Computed values

1. anti-NiAs-type niobium nitride, +3% [0001] uniaxial strain, lateral dimensions fixed: PBEsol density of states N(E) averaged over approximately E_F ± 0.2 eV 0.199 states/eV per atom, average Fermi velocity 4.163 10⁵ m/s, strain energy 17.99 meV atom⁻¹, uniaxial normal stress (compression negative) 18.42 GPa
2. TiV2Si6 (C222): LDA volume per atom 13 A^3/atom
3. Nb5C6 (P63/mcm): PBE formation energy -0.2 eV/atom
4. ZnWO4, sheet, -1% biaxial strain in its plane: HSE06 electron affinity χ 3.7 eV
5. ordered Ta0.5Nb0.5VO5 (P4): PBE theoretical band gap E_g 1.7 eV
6. KLaTi2O6 (P4/mmm): PBEsol formation energy -3.2 eV/atom
7. ordered Ta0.25Nb0.75C (R-3m): MACE-MPA-0 (machine-learned potential) bulk modulus B 346 GPa
8. ordered RbTa0.5Nb0.5O3 (P4/mmm): PBE formation energy -2.5 eV/atom
9. CoPd2NiGe4 (Pm), +1% isotropic strain within the (001) plane: AM05 theoretical band gap E_g 0.0 eV
10. HfSiC2 (R3m), external pressure of 6 GPa: PBE a 3.276 Å, cell parameter along the c axis 16.68 Å, ρ 7.414 g/cc, average nearest-neighbor distance ⟨d_NN⟩ 1.956 Å, smallest first-neighbour distance of silicon 1.878 Å, maximum distance from Si to its first-shell neighbors 1.974 Å
11. IrPtSi2 (Pmn21): WC density of states N(E) averaged over approximately E_F ± 0.2 eV 0.135 states/eV per atom
12. cadmium aluminum selenide (Fd-3m), lattice parameters set to CdCr2Se4 values: PBE theoretical lowest direct bandgap 1.450 eV; vs expt.: unstrained CdAl2Se4 (I-4): band gap = 3.08 eV (13 K, optical energy gap)
13. ordered HgSe0.75Te0.25 (P3m1): PBEsol lowest zone-centre optic mode frequency (negative when imaginary) 16.88 1/cm
14. ordered ScGa0.5Al0.5O3 (Cm), -3% [010] uniaxial strain, lateral dimensions fixed: MACE-MPA-0 (machine-learned potential) strain energy 9.979 meV atom⁻¹, uniaxial normal stress (compression negative) -9.640 GPa
15. Ga8N5P3 (P3m1), -1.5% biaxial strain in the (0001) plane: PBE strain energy 5.201 meV atom⁻¹, mean in-plane normal stress in the tension-positive convention -3.752 GPa
16. Hf2N2Te (P-3m1): LDA density of states N(E) averaged over approximately E_F ± 0.2 eV 0.122 states/eV per atom
17. BiTlSe2 (R-3m): PBEsol formation energy -0.4 eV/atom
18. bismuth indate (Pnma), +3% isotropic strain within the (001) plane: PBE a 6.279 Å, cell parameter along the b axis 8.465 Å, cell parameter along the c axis 5.526 Å, ρ 8.408 g/cc, average nearest-neighbor distance ⟨d_NN⟩ 2.212 Å, smallest first-neighbour distance of bismuth 2.201 Å; vs expt.: BiInO3 (Pnma): a = 5.955, b = 8.386, c = 5.602 Å (diffraction, on the paper's own axes)
19. TiWRuAl2 (I4mm), +1% uniaxial strain along [100]: PBEsol density of states N(E) averaged over approximately E_F ± 0.2 eV 0.735 states/eV per atom, uniaxial normal stress (compression negative) 1.042 GPa
20. ordered W0.5Mo0.5SSe (P3m1): SCAN theoretical band gap E_g 0.8 eV; vs expt.: W0.5Mo0.5SSe (alloy, P63/mmc): optical gap = 1.74 eV (nanostructure, UV-Vis absorbance)
21. lead bromide (P-3m1): rev-vdW-DF2 volume per atom 35 A^3/atom; vs expt.: PbBr2 (Pnma): volume = 30.34 Å³/atom (diffraction)
22. GeSb2S4, free-standing 2D crystal, biaxial in-plane strain ε = -0.5%: WC (remark: doubtful: the gap is so narrow that the bands may be crossed or inverted) theoretical band gap E_g 0.1 eV
23. MnCoPd3Ni3 (P-4m2): SevenNet-l3i5 (machine-learned potential) formation energy -0.1 eV/atom
24. Sn6S5Se (Amm2), external pressure of 2 GPa: PBEsol maximum distance from Se to its first-shell neighbors 2.920 Å, ΔV/V -4.080 %
25. Sc2In (P63/mmc): PET-MAD-S 1.6 (machine-learned potential) volume per atom 23 A^3/atom
26. NbMoAl6 (P-6m2): r2SCAN density of states N(E) averaged over approximately E_F ± 0.2 eV 0.605 states/eV per atom
27. CuAlNCl (R3m): PBE formation energy 0.0 eV/atom
28. ZnCd2Se2Te (P3m1): PBE+D3 electron effective mass m* 0.06 m_0
29. K3RbSeS4 (R3m): HSE06+D3(BJ) theoretical lowest direct bandgap 1.786 eV
30. titanium monosilicide (Cmmm): PBE a 3.657 Å, cell parameter along the b axis 4.181 Å, cell parameter along the c axis 3.811 Å, ρ 4.329 g/cc, average nearest-neighbor distance ⟨d_NN⟩ 2.641 Å, smallest first-neighbour distance of titanium 2.641 Å; vs expt.: TiSi (orthorhombic, Pnma): density = 4.24 g/cm³
31. Eu3Co3Zn (Cmcm): PBE+U maximum atom-resolved spin moment 6.830 μ_B
32. In4C3N (Pm-3m): PBE (remark: doubtful: it includes the strain energy of another functional's geometry) formation energy 1.2 eV/atom